Computed values

Experiment gives unstrained MoN (P63mc) a band gap of 0 eV (a metal, no gap). DFT-PBEsol predicts that WC-type MoN [P-6m2] ((10-10) in-plane biaxial strain of -1%) has a calculated band gap Eg of 0.00 eV. As measured, BiI (C2/m) has a band gap of 0.12 eV (at 316 K, by angle-resolved photoemission, on a single crystal). hybrid DFT (HSE06) gives beta-BiI a calculated band gap Eg of 1.23 eV. DFT-PBE predicts that Nb2AsP [Imm2] ((001) in-plane biaxial strain of +2%) has a calculated band gap Eg of 0.00 eV. In experiments on unstrained AlN (hexagonal, P63mc), the band gap is 5.9 eV (293 K). DFT-PBEsol predicts that wurtzite AlN (-1.6% axial strain in the [11-20] direction) has a calculated band gap Eg of 4.23 eV. DFT-PBEsol gives MnNi4Co5 [P3m1] (-3% axial strain in the [1-100] direction) a calculated band gap Eg of 0.00 eV. hybrid DFT (HSE06) predicts that HfSnSi2O8 [I-4m2] has a calculated band gap Eg of 4.38 eV. DFT-PBE predicts that Zn4SnSiO8 [I-4] has a calculated band gap Eg of 1.88 eV. DFT-PBE predicts that GaYN2 [P3m1] has a calculated band gap Eg of 1.09 eV. PBE0@PBE predicts that LaTaO4 [Pmn21] has a calculated band gap Eg of 6.38 eV. DFT-PBE predicts that MnNiAs [P-62m] (at a pressure of 6 GPa) has a calculated band gap Eg of 0.00 eV. Experiment gives unstrained SiO2 (quartz, P3121) a band gap of 9.0 eV (approximate). PBE+D4 gives SiO2 [P1] ((001) in-plane biaxial strain of -0.5%) a calculated band gap Eg of 5.66 eV. DFT-PBEsol predicts that In4GaAs2Sb3 [Cm] has a calculated band gap Eg of 0.00 eV.